Computed values

When Sr2Si5N8 (Pmn21) is measured, the optical gap is 4.4 eV (approximate, reflection spectrum). At the DD-RSH-CAM with spin-orbit coupling level, Sr2Si5N8 (Pmn21) (on the r2SCAN structure) shows a theoretical least direct gap of 5.37 eV. Experimentally, KEuGeS4 (P21) has a band gap of 1.71 eV. According to HSE, KEuGeS4 (P21) has a theoretical least direct gap of 1.01 eV. According to G0W0@r2SCAN, Bi12GeO20 (I23) (on the r2SCAN structure) has a theoretical least direct gap of 4.19 eV. When CsGeB3O7 (Pna21) is measured, the band gap is 5.76 eV. According to r2SCAN with spin-orbit coupling, orthorhombic CsGeB3O7 (Pna2_1, no. 33) (structure from r2SCAN relaxation) has a theoretical least direct gap of 5.52 eV. As measured, MgO (Fm-3m) has a band gap of 8.0 eV (probably optical gap). At the GGA-PBEsol level, periclase (magnesium oxide) shows a theoretical least direct gap of 4.60 eV. In the lab, SnO (P4/nmm) shows a smallest direct gap of 2.27 eV. At the r2SCAN, corrected for spin-orbit coupling level, α-tin monoxide (P4/nmm, no. 129) shows a theoretical least direct gap of 2.33 eV. As measured, CdCr2Se4 (Fd-3m) has an optical gap of 1.32 eV (spinel, absorption edge). At the PBE0 level, cadmium chromium selenide spinel shows a theoretical least direct gap of 2.29 eV. At the PBE0 level, Tl2Cd2(SO4)3 (P213) shows a theoretical least direct gap of 6.82 eV. In the lab, Rb3Ta2AsS11 (Cc) shows an optical gap of 2.21 eV (powder, electronic absorption spectroscopy). At the mBJ level, monoclinic Rb3Ta2AsS11 (Cc, no. 9) (using the r2SCAN-rVV10 relaxed structure) shows a theoretical least direct gap of 2.53 eV. When BaSnO3 (Pm-3m) is measured, the smallest direct gap is 3.57 eV (cubic perovskite, single crystal, 300 K, STEM-EELS). At the HSE level, cubic barium stannate (Pm-3m, no. 221) shows a theoretical least direct gap of 3.03 eV. When TlTaS3 (Pnma) is measured, the optical gap is 0.78 eV (at an unstated temperature). According to r2SCAN+D3, orthorhombic TlTaS3 (Pnma, no. 62) has a theoretical least direct gap of 0.60 eV. Experiment gives Bi7O5F11 (C2) a band gap of 4.05 eV (UV-vis diffuse reflectance). At the HSE06 with spin-orbit coupling level, monoclinic Bi7O5F11 (C2, no. 5) (structure from r2SCAN relaxation) shows a theoretical least direct gap of 4.75 eV.